Crystal; Symmetry; Case; measured; Functional; Remark; Result
WCaSrBaO6; Cm; -; -; DFT (PBEsol); -; formation energy per atom -2.89 eV/atom
ZnAgLiSiSe4; I-4; -; -; r²SCAN-L; -; direction-averaged hole mass m_h (harmonic mean) 0.933 m_0
Sr2OI2; Ibam; +1% biaxial strain in the (100) plane; -; HSEsol+SOC; -; computed minimum direct energy gap 4.016 eV
sodium tetrafluorobromate; I-4; -; -; DFT-LDA; doubtful; direction-averaged hole mass m_h (harmonic mean) 5.806 m_0
Mg2Cd2HgTe5; R3m; -; -; PET-OMAD-S (machine-learned potential); -; formation energy per atom -0.51 eV/atom
CuAuCo; P3m1; +1% biaxial strain in the (11-20) plane; -; DFT-LDA; -; net magnetic moment μ 0.54 μ_B/atom
B11 CuTi; -; -1.2% biaxial strain in the (100) plane; unstrained CuTi (P4/nmm): volume 14.22 Å³/atom (diffraction); r²SCAN+D3(BJ)-ATM; -; volume 13.8 Å3/atom
Al2InP2Sb; Imm2; -; -; r2SCAN meta-GGA; -; volume 24.8 Å3/atom
SnZn2Pt2; P-3m1; -; -; r2SCAN meta-GGA; -; computed band-gap energy 0.00 eV
ordered AgAuTe0.5Se0.5; Cmm2; -; -; rVV10; -; compression modulus 28 GPa
Cd2Sn2P3Sb; C2; +4.5% biaxial strain in the (010) plane; -; PET-OMat-S (machine-learned potential); without LO-TO splitting; highest optical phonon frequency at Γ 284 cm^-1
K2ScBiTe4; P2/m; -; -; r2SCAN meta-GGA; -; direction-averaged hole mass m_h (harmonic mean) 0.688 m_0
ScLuS2Cl2; Pmm2; -; -; PET-OMAD-S+D3(BJ) (machine-learned potential); -; highest zone-center phonon frequency of the computed cell 332.0 cm^-1
ZrAg3NaS4; P-43m; -; -; DFT (PBEsol); -; volume 24.3 Å3/atom
B2AsSb; P-4m2; -; -; evGW0@PBEsol; -; computed minimum direct energy gap 1.415 eV
Al2GaBN4; I-4; at 4 GPa; -; r2SCAN meta-GGA; -; volume 9.2 Å3/atom
In2B3N5; I-4m2; at 2 GPa; -; PET-OMat-S (machine-learned potential); -; lowest zone-center optical phonon frequency (negative if imaginary) 38.69 cm^-1
ordered RbTa0.5Nb0.5O3; Cm; on the lattice of K2TaNbO6; -; DFT (PBEsol); -; "average distance from each atom to its closest neighbor 2.115 Å; average nearest-neighbor distance at the 12-coordinate Rb site 2.825 Å"
AlB2-type yttrium diboride; -; -; -; DFT (PBEsol); -; ρλ along the c-axis 14.04 10⁻¹⁶ Ω m²
Sn2Cu2Ca; C2/m; on the lattice of SrCu2Sn2; -; r2SCAN meta-GGA; -; DOS within ~0.2 eV of E_F 0.375 states/eV per atom
Co2Zn2N; P4/mmm; -; -; HSE03; -; net magnetic moment μ 0.41 μ_B/atom
Zr2PtS3Se3; P3m1; -; -; rVV10; -; compression modulus 41 GPa
MoKCs2Br6; Fm-3m; -; -; HSEsol; -; net magnetic moment μ 0.30 μ_B/atom
ordered Cd0.8Zn0.2S0.8Se0.2; R3m; -; -; PET-OMat-S (machine-learned potential); -; compression modulus 54 GPa